Computed values

| Crystal | Space group | Case | Functional | Remark | Result | experimental value |
|---|---|---|---|---|---|---|
| Ba<sub>2</sub>HfPbO<sub>6</sub> | P4/mmm | Sb incorporated on the Pb sublattice, 1 in every 4 substituted | optB86b-vdW | doubtful: it includes the strain energy of another functional's geometry | substitution energy -2.1 eV | - |
| AgCu<sub>2</sub>Sn | Ama2 | (100) face, 4.4 Å thick film | PBE | - | calculated band gap 0.0 eV | - |
| In2GaAlO6 | R3 | Pb substituting for In (site 2 of 2), 1 in 8 | PBEsol | - | lattice constant a 5.200 Å; lattice constant c 14.13 Å; mean distance from the doped site to its 6 nearest neighbours 2.332 Å; change in volume per atom 1.462 % | - |
| Mg<sub>3</sub>Zn<sub>2</sub>O<sub>5</sub> | C2/m | (100) face, 12.9 Å thick film | rigid-ion Morse (force field) | - | surface energy 2.8 J/m2 | - |
| BiSbSe2Te | R3m | - | HSE03 | - | calculated smallest direct gap 0.590 eV | BiSbSe2Te (alloy, R-3m): band gap = 0.16 eV (300 K, onset of infrared transmittance) |
| Ga3AlSb2As2 | Pmm2 | Ge substituting for As (next to 1 Al and 3 Ga), 25% Ge | PBEsol | - | calculated gap between filled and empty levels 0.000 eV | - |
| GeSi<sub>3</sub> | P3m1 | neutral Ge-site vacancy, 36-atom supercell | PBE | doubtful | net spin moment of the cell 0.500 μB; largest spin moment on one atom 0.111 μB | - |
| SnSi3 | Fmm2 | - | r2SCAN | - | shear modulus (Hill average) 40.38 GPa; Young's modulus (Hill average) 102.1 GPa; Poisson's ratio (Hill average) 0.264; Vickers hardness (empirical estimate) 6.098 GPa; longitudinal speed of sound in a polycrystal 6.085 km/s; transverse speed of sound in a polycrystal 3.445 km/s | - |
| Hf<sub>6</sub>Te<sub>5</sub>SeS<sub>6</sub> | - | 2D slab | PBEsol | - | formation energy -1.2 eV/atom | - |
| Cu<sub>2</sub>TlTe<sub>2</sub> | I4/mmm | Cd incorporated on the Cu sublattice, 1 in every 10 substituted | r2SCAN | - | density of states within about 0.4 eV of the Fermi level 0.351 states/eV per atom | - |
| Li<sub>2</sub>Ga | Cmcm | - | PBEsol | - | lattice constant a 4.469 Å; lattice constant b 9.351 Å; lattice constant c 4.296 Å; density 3.093 g/cm³; mean distance to the nearest neighbour 2.627 Å; shortest distance between two atoms 2.592 Å | a = 4.562, b = 9.542, c = 4.364 Å (diffraction, on the paper's own axes) |
| Ti<sub>2</sub>Co<sub>3</sub>Al<sub>3</sub> | R3m | - | EAM (force field) | without LO-TO splitting | highest zone-center phonon frequency 310 cm-1 | - |
| SnGe<sub>2</sub>N<sub>4</sub> | Imma | neutral Sn-on-Ge antisite (6-fold site), 28-site supercell, all Δμ = 0 relative to the elemental phases | PBE | - | formation energy 0.5 eV | - |
| Ge2Sc2Se5 | P-3m1 | sheet, 2 layers | r²SCAN+rVV10 | - | mean distance to the nearest neighbour 2.709 Å; height between the outermost atoms 28.67 Å; mean spacing of the layers 15.93 Å | - |
| alpha-quartz SiO2 | P3121 | (0001) surface, 5.5 Å film | PET-MAD-S 1.6 (machine-learned potential) | - | surface energy 2.5 J/m2 | SiO2 (quartz, P3121): mean surface energy = 0.78 J/m² (powder) |
| cadmium oxide (CdO) | - | (110)-oriented slab, roughly 9 Å in thickness, outermost Cd sites occupied by Mg | WC | - | ionization energy 5.2 eV | - |
| Li<sub>2</sub>GaAlO<sub>4</sub> | C2/m | - | PBE | - | mean electron effective mass 0.47 m_e | - |
| rutile titanium dioxide | - | (110) face, 6.5 Å thick film | PBE0+D3(BJ)-ATM | - | electron affinity 4.2 eV | TiO2 (rutile, P42/mnm): electron affinity = 4 eV |
| tetragonal strontium titanate | - | - | SevenNet-0 (machine-learned potential) | - | volume 12 Å³/atom | volume = 11.84 Å³/atom (diffraction) |
| Li<sub>2</sub>VO<sub>3</sub> | Cc | (010) face, 12.7 Å thick film | r2SCAN | - | largest spin moment on one atom 1.179 μB | - |
| Cs<sub>2</sub>Rb<sub>2</sub>IrCuC<sub>4</sub> | P3m1 | - | PBEsol | - | mean electron effective mass 0.39 m_e | - |
| ZnSe | P4/nmm | sheet, 4 layers | PBE+D3 | - | electron affinity 3.9 eV | ZnSe (cubic, F-43m): electron affinity = 4.09 eV |
| TiPdSi2 | Pmc21 | (010) surface, 4.8 Å film | PBE | - | surface energy 1.2 J/m2 | - |
| orthorhombic ruthenium diboride | - | (100) face, 5.7 Å thick film | r²SCAN+rVV10 | - | density of states within about 0.2 eV of the Fermi level 0.336 states/eV per atom | - |
| BiSbSeTe<sub>2</sub> | P2/m | 2D slab, 1 layer thick | r2SCAN | doubtful: it includes the strain energy of another functional's geometry | formation energy -0.2 eV/atom | - |
| alpha-titanium monoxide | C2/m | (010) face, 8.2 Å thick film | LDA | - | mean distance to the nearest neighbour 1.984 Å; distance between the film's outermost nuclei 6.593 Å; shortest distance between two atoms 1.945 Å | - |
| marcasite iron ditelluride | - | (010) face, 15.4 Å thick film | PW91 | doubtful | density of states within about 0.2 eV of the Fermi level 0.574 states/eV per atom | - |
| niobium carbide (NbC) | - | (001)-oriented slab, roughly 11 Å in thickness, outermost Nb sites occupied by Ti | PBE | - | mean distance to the nearest neighbour 2.151 Å; height between the outermost atoms 8.860 Å; distance from a replaced site to the nearest atom of the rest of the film 2.056 Å | - |
| Ti<sub>2</sub>SiGe | C2/m | - | PBEsol | - | shortest distance between two atoms 2.573 Å | - |
| LuCuNI | P3m1 | - | HSEsol | - | calculated band gap 2.2 eV | - |
| Pb3CSe | P3m1 | sheet, 2 layers | PBE | doubtful | work function 3.4 eV | - |
| tantalum pentoxide (Ta<sub>2</sub>O<sub>5</sub>) | Pmmn | (010) face, 19.7 Å thick film | PBE | - | surface energy 0.6 J/m2 | - |